With MACE-MPA-0 (machine-learned potential), we obtain for CrNi5 [P-62m] (remark: without LO-TO splitting) a top zone-centre optical mode of 280 cm-1.
With SevenNet-l3i5 (machine-learned potential), we obtain for Cd2 Mg1 S2 Te1 [P3m1] (+4.5% equibiaxial strain in (0001), other strain components zero) (remark: without LO-TO splitting) a top zone-centre optical mode of 263 cm-1.
Calculations on wurtzite SiGe [P63mc] (at 2 GPa) with hybrid DFT (HSE06) (remark: without LO-TO splitting) yield a top zone-centre optical mode of 429 cm-1. In experiments on Si0.5Ge0.5 (diamond-type random alloy, Fd-3m), the highest zone-centre phonon is 490 cm⁻¹ (film, 300 K, Raman scattering).
Calculations on ordered PtS0.5Se1.5 [Cm] (under 2 GPa pressure) with r2SCAN+D3(BJ) (remark: without LO-TO splitting) yield a top zone-centre optical mode of 319 cm-1.
With DFT (r2SCAN), we obtain for Ca1 O4 Rb2 Th1 [P2/m] (remark: without LO-TO splitting) a top zone-centre optical mode of 527 cm-1.
Calculations on TaV3S4Se4 [P3m1] with rVV10 (remark: without LO-TO splitting) yield a top zone-centre optical mode of 371 cm-1.
With DFT-PBEsol, we obtain for Ge1 Te2 [Fdd2] (remark: without LO-TO splitting) a top zone-centre optical mode of 251 cm-1.
Calculations on Ba1 Cu1 F1 P1 [P4/nmm] (constrained to the BaMnPF lattice) with MACE-MPA-0 (machine-learned potential) (remark: doubtful: it relaxed to a cell whose proportions differ from the given one's by over 8%; without LO-TO splitting) yield a top zone-centre optical mode of 301 cm-1.